Simulation summary

PBEsol run on LaO3Sc (space group P63/mmc) finished: calculated direct band gap = 3.395 eV; vs expt.: LaO3Sc (Pnma): band gap = 6.0 eV (onset of optical conductivity)
HSE06+D3 run on Br2FLa (space group P63/mmc) finished: calculated direct band gap = 5.095 eV
HSE06+D3(BJ) run on ordered Zr0.5Ti0.5S2 (space group P2/m) finished: calculated direct band gap = 1.007 eV
PBEsol run on ordered Hf0.5Ti0.5O2 (space group P2/c) finished: calculated direct band gap = 2.925 eV